Computed values

Ca<sub>3</sub>GeN<sub>3</sub> in #148, start: r²SCAN by GW (G0W0 from r2SCAN) -> computed energy band gap 1.5 eV
NbO(AsO<sub>4</sub>) in #85 by r2SCAN+rVV10 -> computed energy band gap 3.6 eV
Lu2TiO5 in Cmcm by HSE06 -> computed energy band gap 4.8 eV
Cs<sub>3</sub>GeSe<sub>3</sub> in #12 by an optimally tuned hybrid with spin-orbit coupling -> computed energy band gap 3.4 eV
potassium metaantimonate in #227 by HSE06 -> computed energy band gap 3.2 eV
PZT 75/25 in #1 by HSE06 -> computed energy band gap 4.0 eV
Rb<sub>3</sub>Sc<sub>2</sub>Cl<sub>9</sub> in #167 by r2SCAN+rVV10 -> computed energy band gap 4.2 eV
Ge<sub>3</sub>Si<sub>13</sub> in #1 by an optimally tuned hybrid with spin-orbit coupling -> computed energy band gap 1.1 eV
KCuZrS3 in Cmcm by DD-r2SCANH with spin-orbit coupling -> computed energy band gap 1.6 eV; vs observed: optical gap 1.4 eV (at an unstated temperature, by diffuse reflectance, on a powder)
TmMgIn in #189 by r²SCAN (remark: 4f levels left out) -> computed energy band gap 0.0 eV
Pd<sub>2</sub>BiSe in #187 by r2SCAN+rVV10 -> computed energy band gap 0.0 eV
petedunnite (CaZnSi<sub>2</sub>O<sub>6</sub>) in #15 by HSE06 -> computed energy band gap 6.2 eV
AgSbN<sub>2</sub> in #122 by HSE06 -> computed energy band gap 0.4 eV
Ruddlesden–Popper Ba<sub>3</sub>Zr<sub>2</sub>O<sub>7</sub> by an optimally tuned hybrid with spin-orbit coupling -> computed energy band gap 5.3 eV
1T-Gd<sub>2</sub>CCl<sub>2</sub> in #164 by HSE06 -> computed energy band gap 1.4 eV; vs observed: band gap 0.39 eV (layered trigonal MXene-type, powder, UV-vis-NIR diffuse reflectance)
Rh<sub>5</sub>B<sub>4</sub> in #194 by r²SCAN -> computed energy band gap 0.0 eV
Sr<sub>16</sub>Al<sub>24</sub>O<sub>48</sub>Se<sub>3</sub>S in #216 by HSE06 -> computed energy band gap 4.2 eV
epsilon-bismuth oxide by DD-r2SCANH with spin-orbit coupling -> computed energy band gap 3.8 eV; vs observed: Bi2O3 (α, monoclinic, P21/c): band gap 2.8 eV
Zn<sub>2</sub>VO<sub>4</sub> in #74 by HSE06 -> computed energy band gap 3.0 eV
ZnIn<sub>4</sub>P<sub>4</sub>S in #160 by HSE06+D3 -> computed energy band gap 1.5 eV
Ba<sub>4</sub>In<sub>2</sub>Te<sub>2</sub>Se<sub>5</sub> in #127 by G0W0 with spin-orbit coupling -> computed energy band gap 3.0 eV
Sr<sub>4</sub>CaAu<sub>2</sub>O<sub>8</sub> in #139 by r²SCAN -> computed energy band gap 1.6 eV
BaYCuTe<sub>3</sub> in #63 by r²SCAN -> computed energy band gap 0.8 eV
LiAgO in #139 by HSE06 -> computed energy band gap 2.4 eV
BaBi<sub>2</sub>O<sub>4</sub> in #12 by HSE06 -> computed energy band gap 3.9 eV
CaMg<sub>15</sub>Cd<sub>8</sub>Te<sub>8</sub>Se<sub>16</sub> in #1 by HSEsol -> computed energy band gap 2.8 eV
LaBi<sub>3</sub>Se<sub>6</sub> in #11 by HSE06 -> computed energy band gap 1.6 eV
Gd(SeO3)Cl in Pnma by HSE06 -> computed energy band gap 6.0 eV
thortveitite-type indium germanate by PBE0 -> computed energy band gap 4.6 eV; vs observed: band gap 4.43 eV
LiCa<sub>3</sub>SbO<sub>6</sub> in #167 by r²SCAN -> computed energy band gap 4.5 eV
CuInW<sub>2</sub>O<sub>8</sub> in #15 by DD-r2SCANH with spin-orbit coupling -> computed energy band gap 1.6 eV
Pb<sub>2</sub>TeO<sub>5</sub> in #15 by HSE06 -> computed energy band gap 3.4 eV